DFT results

With r2SCAN, we obtain for Mo₂CAl (#187) an orientationally averaged ρλ figure of merit of 11.45 10⁻¹⁶ Ω m², a ρλ perpendicular to the c-axis of 8.746 10⁻¹⁶ Ω m², a ρλ figure of merit for c-axis transport of 30.06 10⁻¹⁶ Ω m², a Poisson's ratio from the Hill-averaged bulk and shear moduli of 0.266, a longitudinal wave speed cL in a polycrystal of 7.274 km s⁻¹ and a polycrystalline shear wave velocity of 4.109 km s⁻¹.
With r2SCAN, we obtain for TaWC (#156) an orientationally averaged ρλ figure of merit of 11.05 10⁻¹⁶ Ω m², a ρλ perpendicular to the c-axis of 11.60 10⁻¹⁶ Ω m², a ρλ figure of merit for c-axis transport of 10.11 10⁻¹⁶ Ω m², a Poisson's ratio from the Hill-averaged bulk and shear moduli of 0.258, a longitudinal wave speed cL in a polycrystal of 5.774 km s⁻¹ and a polycrystalline shear wave velocity of 3.298 km s⁻¹.
With PBEsol, we obtain for TaVC (#156) an orientationally averaged ρλ figure of merit of 26.20 10⁻¹⁶ Ω m², a ρλ perpendicular to the c-axis of 27.51 10⁻¹⁶ Ω m², a ρλ figure of merit for c-axis transport of 23.93 10⁻¹⁶ Ω m², a Poisson's ratio from the Hill-averaged bulk and shear moduli of 0.281, a longitudinal wave speed cL in a polycrystal of 6.151 km s⁻¹ and a polycrystalline shear wave velocity of 3.392 km s⁻¹.
With r2SCAN, we obtain for NbAl₂Ir (#123) an orientationally averaged ρλ figure of merit of 11.45 10⁻¹⁶ Ω m², a ρλ perpendicular to the c-axis of 9.339 10⁻¹⁶ Ω m², a ρλ figure of merit for c-axis transport of 20.85 10⁻¹⁶ Ω m², a Poisson's ratio from the Hill-averaged bulk and shear moduli of 0.321, a longitudinal wave speed cL in a polycrystal of 5.661 km s⁻¹ and a polycrystalline shear wave velocity of 2.905 km s⁻¹.
Calculations on AlRu (#194) with PBEsol yield an orientationally averaged ρλ figure of merit of 7.586 10⁻¹⁶ Ω m², a ρλ perpendicular to the c-axis of 11.56 10⁻¹⁶ Ω m², a ρλ figure of merit for c-axis transport of 4.496 10⁻¹⁶ Ω m², a Poisson's ratio from the Hill-averaged bulk and shear moduli of 0.278, a longitudinal wave speed cL in a polycrystal of 6.734 km s⁻¹ and a polycrystalline shear wave velocity of 3.735 km s⁻¹. Experiment gives AlRu (Pm-3m) a Poisson's ratio of 0.28 (polycrystal, experimental column of Table 8).
Calculations on SrMgGe (#187) with PBEsol yield an orientationally averaged ρλ figure of merit of 37.89 10⁻¹⁶ Ω m², a ρλ perpendicular to the c-axis of 47.17 10⁻¹⁶ Ω m², a ρλ figure of merit for c-axis transport of 27.19 10⁻¹⁶ Ω m², a Poisson's ratio from the Hill-averaged bulk and shear moduli of 0.242, a longitudinal wave speed cL in a polycrystal of 4.233 km s⁻¹ and a polycrystalline shear wave velocity of 2.469 km s⁻¹.
Calculations on Li₃Au (#225) (uniaxially strained by -3% along [001]) with r2SCAN (remark: doubtful: the differences between the cells may be largely numerical noise or rounding) yield an orientationally averaged ρλ figure of merit of 12.26 10⁻¹⁶ Ω m², a ρλ perpendicular to the c-axis of 12.19 10⁻¹⁶ Ω m² and a ρλ figure of merit for c-axis transport of 12.39 10⁻¹⁶ Ω m².
With PBEsol, we obtain for D022 TaAl3 (I4/mmm) an orientationally averaged ρλ figure of merit of 50.06 10⁻¹⁶ Ω m², a ρλ perpendicular to the c-axis of 56.68 10⁻¹⁶ Ω m², a ρλ figure of merit for c-axis transport of 40.58 10⁻¹⁶ Ω m², a Poisson's ratio from the Hill-averaged bulk and shear moduli of 0.188, a longitudinal wave speed cL in a polycrystal of 6.393 km s⁻¹ and a polycrystalline shear wave velocity of 3.964 km s⁻¹.
Calculations on AlB2-type VB2 (P6/mmm) with r2SCAN yield an orientationally averaged ρλ figure of merit of 7.256 10⁻¹⁶ Ω m², a ρλ perpendicular to the c-axis of 7.962 10⁻¹⁶ Ω m², a ρλ figure of merit for c-axis transport of 6.162 10⁻¹⁶ Ω m², a Poisson's ratio from the Hill-averaged bulk and shear moduli of 0.163, a longitudinal wave speed cL in a polycrystal of 11.11 km s⁻¹ and a polycrystalline shear wave velocity of 7.050 km s⁻¹.
Calculations on TaNbC2 (P-4m2) with PBEsol yield an orientationally averaged ρλ figure of merit of 10.14 10⁻¹⁶ Ω m², a ρλ perpendicular to the c-axis of 9.926 10⁻¹⁶ Ω m², a ρλ figure of merit for c-axis transport of 10.61 10⁻¹⁶ Ω m², a Poisson's ratio from the Hill-averaged bulk and shear moduli of 0.351, a longitudinal wave speed cL in a polycrystal of 6.050 km s⁻¹ and a polycrystalline shear wave velocity of 2.897 km s⁻¹.
Calculations on SbAuPdSn (P3m1) with r2SCAN yield an orientationally averaged ρλ figure of merit of 12.00 10⁻¹⁶ Ω m², a ρλ perpendicular to the c-axis of 10.66 10⁻¹⁶ Ω m², a ρλ figure of merit for c-axis transport of 16.02 10⁻¹⁶ Ω m², a Poisson's ratio from the Hill-averaged bulk and shear moduli of 0.367, a longitudinal wave speed cL in a polycrystal of 3.652 km s⁻¹ and a polycrystalline shear wave velocity of 1.672 km s⁻¹.
Calculations on L10 TiGa with PBEsol yield an orientationally averaged ρλ figure of merit of 9.405 10⁻¹⁶ Ω m², a ρλ perpendicular to the c-axis of 8.425 10⁻¹⁶ Ω m², a ρλ figure of merit for c-axis transport of 12.25 10⁻¹⁶ Ω m², a Poisson's ratio from the Hill-averaged bulk and shear moduli of 0.254, a longitudinal wave speed cL in a polycrystal of 5.976 km s⁻¹ and a polycrystalline shear wave velocity of 3.432 km s⁻¹.
With r2SCAN, we obtain for NbHfCN (#123) an orientationally averaged ρλ figure of merit of 7.505 10⁻¹⁶ Ω m², a ρλ perpendicular to the c-axis of 7.633 10⁻¹⁶ Ω m², a ρλ figure of merit for c-axis transport of 7.262 10⁻¹⁶ Ω m², a Poisson's ratio from the Hill-averaged bulk and shear moduli of 0.235, a longitudinal wave speed cL in a polycrystal of 7.095 km s⁻¹ and a polycrystalline shear wave velocity of 4.178 km s⁻¹.
With r2SCAN, we obtain for TaNbN (#156) an orientationally averaged ρλ figure of merit of 10.09 10⁻¹⁶ Ω m², a ρλ perpendicular to the c-axis of 11.50 10⁻¹⁶ Ω m², a ρλ figure of merit for c-axis transport of 8.094 10⁻¹⁶ Ω m², a Poisson's ratio from the Hill-averaged bulk and shear moduli of 0.311, a longitudinal wave speed cL in a polycrystal of 5.994 km s⁻¹ and a polycrystalline shear wave velocity of 3.136 km s⁻¹.
Calculations on IrRhAl₂ (#123) ((1,1) superlattice) with RPBE yield an orientationally averaged ρλ figure of merit of 19.54 10⁻¹⁶ Ω m², a ρλ perpendicular to the c-axis of 19.30 10⁻¹⁶ Ω m², a ρλ figure of merit for c-axis transport of 20.03 10⁻¹⁶ Ω m², a Poisson's ratio from the Hill-averaged bulk and shear moduli of 0.303, a longitudinal wave speed cL in a polycrystal of 5.582 km s⁻¹ and a polycrystalline shear wave velocity of 2.969 km s⁻¹.
With PBEsol, we obtain for HfMoCN (#156) an orientationally averaged ρλ figure of merit of 16.05 10⁻¹⁶ Ω m², a ρλ perpendicular to the c-axis of 11.25 10⁻¹⁶ Ω m², a ρλ figure of merit for c-axis transport of 109.8 10⁻¹⁶ Ω m², a Poisson's ratio from the Hill-averaged bulk and shear moduli of 0.251, a longitudinal wave speed cL in a polycrystal of 6.854 km s⁻¹ and a polycrystalline shear wave velocity of 3.954 km s⁻¹.
Calculations on ω-titanium with PBEsol yield an orientationally averaged ρλ figure of merit of 13.52 10⁻¹⁶ Ω m², a ρλ perpendicular to the c-axis of 13.12 10⁻¹⁶ Ω m², a ρλ figure of merit for c-axis transport of 14.39 10⁻¹⁶ Ω m², a Poisson's ratio from the Hill-averaged bulk and shear moduli of 0.273, a longitudinal wave speed cL in a polycrystal of 6.529 km s⁻¹ and a polycrystalline shear wave velocity of 3.650 km s⁻¹. Experiment gives Ti (P63/mmc) a Poisson's ratio of 0.34 (>99% purity), a longitudinal speed of sound of 6.07 km/s (polycrystal, 295 K) and a transverse speed of sound of 3.12 km/s.
With PBEsol, we obtain for NbTaN2 (P-3m1) an orientationally averaged ρλ figure of merit of 15.70 10⁻¹⁶ Ω m², a ρλ perpendicular to the c-axis of 15.02 10⁻¹⁶ Ω m², a ρλ figure of merit for c-axis transport of 17.24 10⁻¹⁶ Ω m², a Poisson's ratio from the Hill-averaged bulk and shear moduli of 0.247, a longitudinal wave speed cL in a polycrystal of 7.227 km s⁻¹ and a polycrystalline shear wave velocity of 4.189 km s⁻¹.
With PBEsol, we obtain for AuAlGa (#166) ((2,2) superlattice) an orientationally averaged ρλ figure of merit of 10.05 10⁻¹⁶ Ω m², a ρλ perpendicular to the c-axis of 9.997 10⁻¹⁶ Ω m², a ρλ figure of merit for c-axis transport of 10.17 10⁻¹⁶ Ω m², a Poisson's ratio from the Hill-averaged bulk and shear moduli of 0.369, a longitudinal wave speed cL in a polycrystal of 4.025 km s⁻¹ and a polycrystalline shear wave velocity of 1.832 km s⁻¹.
Calculations on TiMoN (R3m) with r2SCAN yield an orientationally averaged ρλ figure of merit of 11.13 10⁻¹⁶ Ω m², a ρλ perpendicular to the c-axis of 11.35 10⁻¹⁶ Ω m², a ρλ figure of merit for c-axis transport of 10.71 10⁻¹⁶ Ω m² and a Poisson's ratio from the Hill-averaged bulk and shear moduli of 0.384.
With PBEsol, we obtain for WTaCSi (#156) an orientationally averaged ρλ figure of merit of 11.80 10⁻¹⁶ Ω m², a ρλ perpendicular to the c-axis of 11.96 10⁻¹⁶ Ω m², a ρλ figure of merit for c-axis transport of 11.50 10⁻¹⁶ Ω m², a Poisson's ratio from the Hill-averaged bulk and shear moduli of 0.303, a longitudinal wave speed cL in a polycrystal of 5.713 km s⁻¹ and a polycrystalline shear wave velocity of 3.036 km s⁻¹.
With r2SCAN, we obtain for TiMo₂Al (#123) an orientationally averaged ρλ figure of merit of 11.36 10⁻¹⁶ Ω m², a ρλ perpendicular to the c-axis of 18.47 10⁻¹⁶ Ω m², a ρλ figure of merit for c-axis transport of 6.416 10⁻¹⁶ Ω m², a Poisson's ratio from the Hill-averaged bulk and shear moduli of 0.291, a longitudinal wave speed cL in a polycrystal of 6.255 km s⁻¹ and a polycrystalline shear wave velocity of 3.393 km s⁻¹.
Calculations on HfWC (#156) with r2SCAN yield an orientationally averaged ρλ figure of merit of 57.40 10⁻¹⁶ Ω m², a ρλ perpendicular to the c-axis of 57.99 10⁻¹⁶ Ω m², a ρλ figure of merit for c-axis transport of 56.27 10⁻¹⁶ Ω m², a Poisson's ratio from the Hill-averaged bulk and shear moduli of 0.279, a longitudinal wave speed cL in a polycrystal of 5.339 km s⁻¹ and a polycrystalline shear wave velocity of 2.956 km s⁻¹.
With PBEsol, we obtain for AgCuSn₂ (#164) an orientationally averaged ρλ figure of merit of 10.27 10⁻¹⁶ Ω m², a ρλ perpendicular to the c-axis of 9.042 10⁻¹⁶ Ω m², a ρλ figure of merit for c-axis transport of 14.09 10⁻¹⁶ Ω m², a Poisson's ratio from the Hill-averaged bulk and shear moduli of 0.337, a longitudinal wave speed cL in a polycrystal of 3.822 km s⁻¹ and a polycrystalline shear wave velocity of 1.894 km s⁻¹.
Calculations on LiGa (Fd-3m) with PBE yield an orientationally averaged ρλ figure of merit of 40.29 10⁻¹⁶ Ω m².
With r2SCAN, we obtain for TiCuAl (#107) an orientationally averaged ρλ figure of merit of 12.43 10⁻¹⁶ Ω m², a ρλ perpendicular to the c-axis of 14.11 10⁻¹⁶ Ω m², a ρλ figure of merit for c-axis transport of 10.04 10⁻¹⁶ Ω m², a Poisson's ratio from the Hill-averaged bulk and shear moduli of 0.277, a longitudinal wave speed cL in a polycrystal of 6.504 km s⁻¹ and a polycrystalline shear wave velocity of 3.613 km s⁻¹.
With PBEsol, we obtain for WIr2Ag (P4/mmm) an orientationally averaged ρλ figure of merit of 6.173 10⁻¹⁶ Ω m², a ρλ perpendicular to the c-axis of 5.437 10⁻¹⁶ Ω m², a ρλ figure of merit for c-axis transport of 8.464 10⁻¹⁶ Ω m², a Poisson's ratio from the Hill-averaged bulk and shear moduli of 0.310, a longitudinal wave speed cL in a polycrystal of 4.625 km s⁻¹ and a polycrystalline shear wave velocity of 2.428 km s⁻¹.
With PBEsol, we obtain for Ti₃Ni₂ (#164) (in the Al₃Ni₂ lattice) an orientationally averaged ρλ figure of merit of 8.240 10⁻¹⁶ Ω m², a ρλ perpendicular to the c-axis of 9.503 10⁻¹⁶ Ω m² and a ρλ figure of merit for c-axis transport of 6.510 10⁻¹⁶ Ω m².
With PBEsol, we obtain for ZrWC (P3m1) an orientationally averaged ρλ figure of merit of 31.23 10⁻¹⁶ Ω m², a ρλ perpendicular to the c-axis of 31.20 10⁻¹⁶ Ω m², a ρλ figure of merit for c-axis transport of 31.29 10⁻¹⁶ Ω m², a Poisson's ratio from the Hill-averaged bulk and shear moduli of 0.366, a longitudinal wave speed cL in a polycrystal of 5.342 km s⁻¹ and a polycrystalline shear wave velocity of 2.454 km s⁻¹.
Calculations on TiVC₂ (#123) with PBEsol yield an orientationally averaged ρλ figure of merit of 9.276 10⁻¹⁶ Ω m², a ρλ perpendicular to the c-axis of 10.05 10⁻¹⁶ Ω m², a ρλ figure of merit for c-axis transport of 8.036 10⁻¹⁶ Ω m², a Poisson's ratio from the Hill-averaged bulk and shear moduli of 0.205, a longitudinal wave speed cL in a polycrystal of 10.32 km s⁻¹ and a polycrystalline shear wave velocity of 6.287 km s⁻¹.
With PBEsol, we obtain for ZrWN (P3m1) an orientationally averaged ρλ figure of merit of 13.33 10⁻¹⁶ Ω m², a ρλ perpendicular to the c-axis of 13.74 10⁻¹⁶ Ω m², a ρλ figure of merit for c-axis transport of 12.58 10⁻¹⁶ Ω m², a Poisson's ratio from the Hill-averaged bulk and shear moduli of 0.283, a longitudinal wave speed cL in a polycrystal of 5.957 km s⁻¹ and a polycrystalline shear wave velocity of 3.275 km s⁻¹.
Calculations on LaCu₂ (#191) with PBEsol yield an orientationally averaged ρλ figure of merit of 10.98 10⁻¹⁶ Ω m², a ρλ perpendicular to the c-axis of 9.510 10⁻¹⁶ Ω m², a ρλ figure of merit for c-axis transport of 15.88 10⁻¹⁶ Ω m², a Poisson's ratio from the Hill-averaged bulk and shear moduli of 0.378, a longitudinal wave speed cL in a polycrystal of 3.717 km s⁻¹ and a polycrystalline shear wave velocity of 1.645 km s⁻¹.